Calculated properties

According to GW (G0W0 from PBE), InGaS2 (P-6m2) has a theoretical band gap of 1.88 eV. At the PBE+D3(BJ) level, ReSTe (R3m) shows a bulk modulus of 54 GPa. According to PET-OMat-S+D3(BJ) (machine-learned potential), HfGe2TiO8 (Pmm2) (uniaxial strain ∥ [010]: +2%) has a volume of 11.3 Å³/atom. At the hybrid DFT (HSE06) level, Mn2STe (Pm) (+1.5% axial strain along [100] at fixed cross-section) shows a largest spin moment on one atom of 4.297 μB. According to rev-vdW-DF2, Cu2SnHfO4 (Cm) has a density of 7.442 g/cm³, a mean distance to the nearest neighbour of 2.102 Å, a lattice constant a of 5.631 Å, a lattice constant b of 5.414 Å, a lattice constant c of 7.295 Å and a β of the conventional cell of 101.5 °. At the SevenNet-l3i5 (machine-learned potential) level, Ag7Cu5Sn3Sb (Pmm2) (strained +2.25% in shear between [001] and [010]) shows an energy relative to the unstrained cell of 0.178 meV/atom and a shear stress of 0.135 GPa. According to rev-vdW-DF2, AuBr (P42/ncm) has a shear modulus (Hill average) of 7.43 GPa, a Young's modulus (Hill average) of 19.58 GPa, an elastic constant C11 of 28.05 GPa, an elastic constant C12 of 18.61 GPa and an elastic constant C13 of 12.99 GPa. At the SevenNet-l3i5 (machine-learned potential) level, YBa2NbO6 (P4/mmm) shows a bulk modulus of 128 GPa. According to DFT (r2SCAN), CaFe2Ge2O8 (P-3) has a magnetic moment of 0.00 μB/atom. At the SevenNet-0 (machine-learned potential) level, HfVN2 (P4/mmm) shows a shear modulus (Hill average) of 57.31 GPa, a Young's modulus (Hill average) of 161.2 GPa, an elastic constant C11 of 346.6 GPa, an elastic constant C12 of 282.4 GPa, an elastic constant C13 of 177.1 GPa and an elastic constant C33 of 645.9 GPa. At the DFT-PBEsol level, TiPO4 (Cmcm) shows a volume of 10.6 Å³/atom. In the lab, it shows a volume of 11.09 Å³/atom (diffraction). At the HSE03 level, a two-dimensional (2D) nanosheet of HfPtS4 (biaxial strain ε∥ = +0.5%) shows an electron affinity of 4.94 eV. At the DFT-PBEsol level, MnCo2NiAl4 (Cmmm) (Cmmm ordered phase, 43% dissimilar pairs) shows a magnetic moment of 0.09 μB/atom. According to r²SCAN+D3(BJ), W2Mo2S3Te5 (Pm) (uniaxial strain ∥ [100]: +1.5%) has a theoretical band gap of 0.64 eV. According to DFT-PBEsol, VNb2CN2 (P3m1) has a volume of 10.1 Å³/atom. At the DFT (LDA) level, Mg3AsH3 (Pm-3m) shows an electron effective mass of 0.24 m_e. According to DFT-PBE, Hf2Pb3C3Sn2 (R3m) (6 GPa) has a density of states within about 0.2 eV of the Fermi level of 0.514 states/eV per atom. At the DFT-PBE level, Sn3GeO8 (Cmmm) shows an energy relative to the Pmm2 order of -10.91 meV/atom. At the rev-vdW-DF2 level, AlTiGeN (P-6m2) shows a volume of 16.5 Å³/atom. At the r²SCANh level, NiAs2 (C2/c) (remark: doubtful: the k-points may have missed a band edge, or a crossing of bands) shows a theoretical smallest direct gap of 1.366 eV. In experiments on NiAs2 (β, rammelsbergite, marcasite type, Pnnm), the band gap is 0.05 eV (ceramic, approximate thermal gap from 400-500 K data, sintered sample, resistivity versus temperature). According to DFT (LDA), a two-dimensional (2D) nanosheet of ZrTaMo2Se8 has a work function of 5.76 eV. According to DFT-PBE, Tb2Ni2Cd (P4/mbm) has a formation energy of -0.43 eV/atom. At the PBE+rVV10L level, Al4Se3S (P3m1) (on the lattice of Ga4Se3S) shows a theoretical band gap of 0.91 eV. According to DFT (r2SCAN), TaNbC2 (P-6m2) has a volume of 11.2 Å³/atom. At the DFT (LDA) level, Al4Mn (R-3m) (4.5 GPa) shows a magnetic moment of 0.30 μB/atom. At the rigid-ion Morse (force field) level, MgZnSn2O6 (Pm) (+0.5% uniaxial strain along [010]) shows a volume of 11.7 Å³/atom. According to r²SCAN+rVV10, ZrSi6C7 (R3m) has a volume of 11.1 Å³/atom. According to rev-vdW-DF2, SnGeSeTe (Pmc21) (+1% isotropic strain within the (100) plane) has an energy relative to the unstrained cell of 0.652 meV/atom and a mean in-plane stress, positive in tension of 0.448 GPa. At the mBJ level, Mn2OS (P21/m) shows a largest spin moment on one atom of 4.276 μB. At the DFT-PBE level, Li3Ga (Fm-3m) (+1% uniaxial strain along [111]) shows a lattice constant a of 6.397 Å, a density of 2.298 g/cm³, a mean distance to the nearest neighbour of 2.763 Å, a shortest distance from Ga to its first shell of neighbours of 2.763 Å, a longest distance from Ga to its first shell of neighbours of 2.790 Å and a mean transverse strain of -0.128 %. At the DFT (r2SCAN) level, In4Ga3P6As (Cm) shows a lattice constant a of 17.73 Å, a lattice constant b of 4.052 Å, a lattice constant c of 9.945 Å, a density of 4.662 g/cm³, a mean distance to the nearest neighbour of 2.436 Å and a β of the conventional cell of 112.1 °. According to WC, ilmenite MgSnO3 has an electron effective mass of 0.27 m_e.